Computed values

According to PET-MAD-S 1.6 (machine-learned potential), tetragonal CaLaIr4As4 [P4/mmm, tetragonal] (+4.5% biaxial strain in the (001) plane) has a volume of 19.3 Å³/atom. At the GGA-PBEsol level, rhombohedral Co2Pt5Ge3Si5 [R3m, rhombohedral] shows a volume of 15.8 Å³/atom. At the GGA-PBEsol level, Cs2AuH5 [I4mm] (-1% biaxial strain in the (001) plane) shows a volume of 22.0 Å³/atom. At the LDA level, monoclinic Ba4RhAu [C2/m, monoclinic] shows a volume of 39.4 Å³/atom. At the LDA+U level, hexagonal AuBiO2 [P63/mmc, hexagonal] shows a volume of 17.8 Å³/atom. At the r²SCAN+D3(BJ)-ATM level, monoclinic C6H6O4 [P21, monoclinic] (at 1 GPa) shows a volume of 8.7 Å³/atom. Measurements on C6H6O4 (P21) at ambient pressure find a volume of 9.73 Å³/atom (173 K, diffraction). According to rVV10, triclinic C6H16Al2Cl4N2 [P-1, triclinic] has a volume of 11.1 Å³/atom. At the r²SCAN level, monoclinic Fe2Ir3 [C2/m, monoclinic] (spins parallel) (remark: doubtful) shows a volume of 13.5 Å³/atom. According to MACE-MPA-0 (machine-learned potential), orthorhombic RuCo3Ni [Imm2, orthorhombic] has a volume of 11.7 Å³/atom. At the HSE level, monoclinic K2Cd2STeSe [Cm, monoclinic] (+0.75% biaxial strain in the (001) plane) shows a volume of 32.5 Å³/atom. At the MEAM (force field) level, Fe3CoMnNi [P4mm] (+0.8% biaxial strain in the (001) plane) shows a volume of 11.8 Å³/atom. At the MACE-MPA-0 (machine-learned potential) level, MgCd2Sc6Ga3 [C2/m] shows a volume of 20.6 Å³/atom. According to LDA, tetragonal BaNi2As2 [I4/mmm, tetragonal] has a volume of 18.9 Å³/atom. At the GGA-PBEsol level, scheelite-type calcium molybdate (+0.8% biaxial strain in the (100) plane) shows a volume of 12.9 Å³/atom. Measurements on unstrained CaMoO4 (I41/a) find a volume of 12.99 Å³/atom (298 K, diffraction). At the LDA level, tetragonal C4H8I4Sn [P-421c, tetragonal] (at 6 GPa) shows a volume of 13.9 Å³/atom. In the lab, C4H8I4Sn (P-421c) at ambient pressure shows a volume of 19.25 Å³/atom (298 K, diffraction). According to r²SCAN+D3(BJ), Mo3VS2Se6 [Pm] has a volume of 19.6 Å³/atom. According to r²SCAN, BaMg2Ni3 [P4/mmm] has a volume of 17.5 Å³/atom. According to GGA-PBEsol, orthorhombic SiO2 (silica) [Ama2, orthorhombic] has a volume of 15.5 Å³/atom. As measured, SiO2 (P3221) has a volume of 12.56 Å³/atom (diffraction). According to HSE, tetragonal BSb (boron antimonide) [P42/mnm, tetragonal] has a volume of 18.9 Å³/atom. At the HSE06+D3 level, monoclinic In2SeS [Cm, monoclinic] (remark: doubtful: it relaxed to a cell whose proportions differ from the given one's by over 8%) shows a volume of 26.8 Å³/atom. According to GGA-PBEsol, monoclinic Cr3WTi2C6 [C2/m, monoclinic] has a volume of 9.1 Å³/atom. According to GGA-PBEsol, Cu2InAlO4 [P2/m] (at 3 GPa) has a volume of 11.5 Å³/atom. According to r²SCAN, LaCrO3 [Pnma] (remark: not the ground state) has a volume of 11.9 Å³/atom. When it is measured, the volume is 11.68 Å³/atom (11 K, diffraction). At the SCAN+rVV10 level, CaLaAuCd [F-43m] shows a volume of 26.0 Å³/atom.